Simulation summary

Compound & Symmetry & System & Functional & Remark & Result & observed \\
\hline
strontium peroxide & #63 & - & LDA & - & cell volume per atom 16.4 Å^3/atom & SrO2 (I4/mmm): volume 13.76 Å³/atom (diffraction) \\
TiMn$_2$S$_6$ & #164 & - & r2SCAN+rVV10 & - & E$_{form}$ -1.13 eV per atom & - \\
ordered Cd$_{0.75}$Zn$_{0.25}$Te & #215 & - & HSE06 & - & calculated electronic band gap 1.66 eV & - \\
LiYTe2 & P-3m1 & - & PET-OMat-S (machine-learned potential) & - & cell volume per atom 28.8 Å^3/atom & - \\
ordered In$_{0.75}$Ga$_{0.25}$Te$_{0.5}$Se$_{0.5}$ & #8 & - & r2SCAN+D3(BJ) & - & E$_{form}$ -0.52 eV per atom & - \\
BeCdSSe & Pmc21 & - & PBEsol & without LO-TO splitting & highest-frequency Γ mode without LO–TO splitting 574 1/cm & - \\
D022 tantalum trialuminide & - & (100)-plane biaxial strain: -1% & r2SCAN & - & lowest Γ-point phonon frequency excluding acoustic modes (imaginary reported as negative) 169.6 1/cm & - \\
Fe$_3$Ge & #225 & [111] axis strained by +2.4%, remaining dimensions unchanged & PBEsol & without LO-TO splitting & highest-frequency Γ mode without LO–TO splitting 264 1/cm & - \\
Sc$_4$TiVCo$_6$ & #12 & - & r2SCAN & doubtful & E$_{form}$ -0.31 eV per atom & - \\
FeAu & P4/nmm & - & LDA & - & DOS within ~0.2 eV of E$_F$ 0.771 states/eV per atom; mean Fermi speed 3.743 10⁵ m/s; degree of spin polarisation around E$_F$ -52.04 %; largest local spin magnetic moment μ$_{spin}$ 2.531 μB & FeAu (P4/mmm): ordered moment 2.5 μB (film, for Fe) \\
Ta$_3$AlC$_2$ & #194 & - & PBEsol & - & DOS within ~0.4 eV of E$_F$ 0.195 states/eV per atom & - \\
ZrSi$_3$CGe$_3$ & #38 & - & LDA & doubtful & DOS within ~0.2 eV of E$_F$ 0.387 states/eV per atom & - \\
Sr2AuP & R3m & - & AM05 & - & calculated electronic band gap 0.45 eV & - \\
La$_2$PtPb$_3$ & #44 & - & HSE06 & - & calculated electronic band gap 0.00 eV & - \\
Cr$_2$SiMoC$_4$ & #156 & - & PET-OMat-S (machine-learned potential) & - & E$_{form}$ 0.31 eV per atom & - \\
Ga$_4$NP$_3$ & #156 & - & r2SCAN & - & lowest Γ-point phonon frequency excluding acoustic modes (imaginary reported as negative) 67.91 1/cm & - \\
alpha-lead dioxide & #60 & +3.6% shear, axes [001] and [100] & r2SCAN & without LO-TO splitting & highest-frequency Γ mode without LO–TO splitting 625 1/cm & unstrained PbO2 (P42/mnm): highest zone-centre phonon 653 cm⁻¹ (Raman) \\
Ba$_2$CaO$_3$ & #15 & +1.2% shear, axes [001] and [010] & HSE06 & - & calculated lowest direct bandgap 4.540 eV & - \\
ordered Ti$_2$Sn$_{0.5}$Ge$_{0.5}$AsTe$_2$ & #121 & - & GAM & doubtful: it includes the strain energy of another functional's geometry & E$_{form}$ -0.16 eV per atom & - \\
ZrTeSe$_2$S$_2$ & #2 & - & TASK & - & calculated electronic band gap 1.23 eV & - \\
Ti2NbRh3 & P4/mmm & - & r2SCAN & - & DOS within ~0.2 eV of E$_F$ 0.956 states/eV per atom; intraband plasma frequency ω$_p$ (isotropic average) 4.432 eV; basal-plane Drude plasma energy ħω_p 4.995 eV; c-axis Drude plasma frequency 3.004 eV; mean ρ$_0$ × λ over crystal directions 9.495 10⁻¹⁶ Ω m²; ρ$_{0λ}$ within the basal plane 7.931 10⁻¹⁶ Ω m² & - \\
SrInClBr2 & P21/m & -1.2% biaxial strain in the (001) plane & PBEsol & - & low-frequency dielectric constant 11.9 & - \\
C$_5$Si$_3$ & #8 & - & r2SCAN & without LO-TO splitting & highest-frequency Γ mode without LO–TO splitting 1003 1/cm & - \\
ZrTiMoCu & #216 & - & PBEsol & - & E$_{form}$ -0.07 eV per atom & - \\
ordered K$_{0.75}$Rb$_{0.25}$ClF & #38 & - & SevenNet-l3i5 (machine-learned potential) & - & polycrystalline transverse sound velocity 1.500 km/s; Θ$_D$ (elastic) 173.5 K & - \\
Ti3Rh & Fm-3m & - & r2SCAN & not the ground state; without LO-TO splitting & highest-frequency Γ mode without LO–TO splitting 238 1/cm & - \\
ZrHf2Ru & P4mm & - & r2SCAN+SOC & - & DOS within ~0.2 eV of E$_F$ 0.985 states/eV per atom; mean Fermi speed 3.498 10⁵ m/s & - \\
ordered Mg$_{0.75}$Zn$_{0.25}$Se & #38 & - & HSE06 & - & average electron effective mass 0.18 m0 & - \\
BaIn$_2$Ga$_2$ & #139 & external pressure of 6 GPa & HSEsol+SOC & - & calculated electronic band gap 0.00 eV & - \\
MoW$_2$Rh$_5$ & #38 & - & LDA & - & DOS within ~0.4 eV of E$_F$ 0.772 states/eV per atom & - \\
V$_4$ZnAlN$_2$ & #187 & - & PBEsol+DMFT & - & max. long-lived d moment (PM state) 0.237 μB; largest instantaneous d-shell moment m$_{inst}$ 1.873 μB; quasiparticle mass enhancement 1.329 & - \\
LaPd2Ga & R-3m & - & LDA+SOC & - & DOS within ~0.2 eV of E$_F$ 0.572 states/eV per atom; mean Fermi speed 5.196 10⁵ m/s & - \\